| Crystal | Symmetry | measured | Functional | Result |
|---|---|---|---|---|
| α-quartz germania | P3_221, no. 154 | C44 37 GPa (single crystal, Brillouin scattering), longitudinal speed of sound 4.1 km/s (α-quartz, polycrystal), transverse speed of sound 2.55 km/s (α-quartz, polycrystal); GeO2 (amorphous): Poisson's ratio 0.209 (298 K), Debye temperature 307 K (from elastic constants, sound velocities) | r2SCAN | elastic constant C44 31.94 GPa; ν_VRH 0.252; longitudinal acoustic velocity (polycrystalline average) 4.297 km/s; transverse elastic wave velocity in the polycrystal 2.474 km/s; elastic-constant Debye temperature T_D 342.6 K |
| MgNi6P4 | P-6m2, no. 187 | - | MACE-MPA-0 (machine-learned potential) | elastic constant C44 40.15 GPa; highest phonon frequency at q = 0 for the cell used in the calculation 358.9 cm^-1; ν_VRH 0.344; longitudinal acoustic velocity (polycrystalline average) 5.851 km/s; transverse elastic wave velocity in the polycrystal 2.857 km/s; elastic-constant Debye temperature T_D 418.6 K |